Calculated properties

Measurements on SbF3 (Ama2) find a = 7.26, b = 7.46, c = 4.95 Å (single crystal, single-crystal diffraction, on the paper's own axes). At the DFT-PBE level, SbF3 [No. 40] shows a cell parameter a of 7.114 Å, a unit-cell edge length b of 7.874 Å and a c-axis lattice parameter of 5.252 Å.
In the lab, SrMg3SiN4 (I41/a) shows a = 11.495, c = 13.512 Å (293 K, diffraction). According to vdW-DF2, SrMg3SiN4 [No. 88] has a cell parameter a of 11.757 Å and a c-axis lattice parameter of 13.694 Å.
In experiments on KOH (P21/c), a = 5.947 Å (77 K, neutron powder diffraction, on the paper's own axes). At the r2SCAN+D4 level, KOH [P21/c] shows a cell parameter a of 5.582 Å, a unit-cell edge length b of 3.956 Å, a c-axis lattice parameter of 7.811 Å and a β angle of 110.84 deg.
As measured, CaMgSi (Pnma) has a = 7.475, b = 4.427, c = 8.315 Å (296 K, diffraction, on the paper's own axes). According to optB88-vdW, CaMgSi [Pnma] has a cell parameter a of 7.434 Å, a unit-cell edge length b of 4.410 Å and a c-axis lattice parameter of 8.271 Å.
Experiment gives LuIr2 (Fd-3m) a = 7.453 Å (diffraction). At the optB86b-vdW level, LuIr2 [Fd-3m] shows a cell parameter a of 7.469 Å.
Experiment gives Bi12TiO20 (I23) a = 10.174 Å (sillenite, single crystal). At the LAK level, sillenite Bi12TiO20 shows a cell parameter a of 10.390 Å.
In the lab, LuCo3 (R-3m) shows a = 4.955, c = 24.101 Å (PuNi3 type, X-ray diffraction). According to r2SCAN0, LuCo3 [R-3m] has a cell parameter a of 5.170 Å and a c-axis lattice parameter of 23.967 Å.
When ZrC (Fm-3m) is measured, a = 4.7 Å. At the DFT-r2SCAN level, cubic ZrC shows a cell parameter a of 4.712 Å.
Experimentally, K2SO4 (Pnma) has a = 7.429, b = 5.73, c = 10.01 Å (100 K, diffraction, on the paper's own axes). At the HSEsol level, beta-K2SO4 shows a cell parameter a of 7.408 Å, a unit-cell edge length b of 5.716 Å and a c-axis lattice parameter of 10.008 Å.
In experiments on NdTe2 (P4/nmm), a = 4.413, c = 9.026 Å (diffraction). According to PBE+D3, NdTe2 [No. 129] has a cell parameter a of 4.450 Å and a c-axis lattice parameter of 9.035 Å.
Experiment gives CsPbBr3 (Pnma) a = 5.874 Å (perovskite, on the paper's own axes). According to optB86b-vdW, orthorhombic CsPbBr3 [Pnma] (remark: it relaxed far from the starting structure) has a cell parameter a of 8.501 Å, a unit-cell edge length b of 11.776 Å and a c-axis lattice parameter of 7.847 Å.
In the lab, K2CuNbS4 (Fddd) shows a = 5.585, b = 13.132, c = 23.126 Å (diffraction, on the paper's own axes). At the r2SCAN0 level, K2CuNbS4 [No. 70] shows a cell parameter a of 5.564 Å, a unit-cell edge length b of 13.201 Å and a c-axis lattice parameter of 23.149 Å.
Experimentally, I (Cmce) has a = 7.265, c = 9.791 Å (on the paper's own axes). At the r2SCAN+D4 level, orthorhombic I [Cmce] shows a cell parameter a of 7.514 Å, a unit-cell edge length b of 4.586 Å and a c-axis lattice parameter of 9.795 Å.
According to RPBE, K3Mo10O30 [No. 12] has a cell parameter a of 20.208 Å, a unit-cell edge length b of 7.597 Å, a c-axis lattice parameter of 10.716 Å and a β angle of 122.37 deg.
In experiments on NiP2 (C2/c), a = 6.374, b = 5.616, c = 5.629 Å (single crystal, 100 K, single-crystal X-ray diffraction, on the paper's own axes). According to r2SCANh, monoclinic NiP2 has a cell parameter a of 6.466 Å, a unit-cell edge length b of 5.560 Å, a c-axis lattice parameter of 5.586 Å and a β angle of 119.02 deg.
Experimentally, Mg(OH)2 (P-3m1) has a = 3.13, c = 4.74 Å (brucite). According to r2SCAN0, brucite Mg(OH)2 [No. 164] has a cell parameter a of 3.123 Å and a c-axis lattice parameter of 4.671 Å.